Computed values

Formula	Space group	Theory	Remark	Result	lab value
Mn$_5$Sr$_5$O$_{13}$	P4/m, No. 83	DFT (r2SCAN)	not the ground state	atomic volume 12.3 Å³ per atom	volume = 12.29 Å³/atom (293 K, diffraction)
Al2TaNbO8	Cm	DFT (r2SCAN)	-	hole conductivity effective mass (directional harmonic mean) 2.775 m₀	-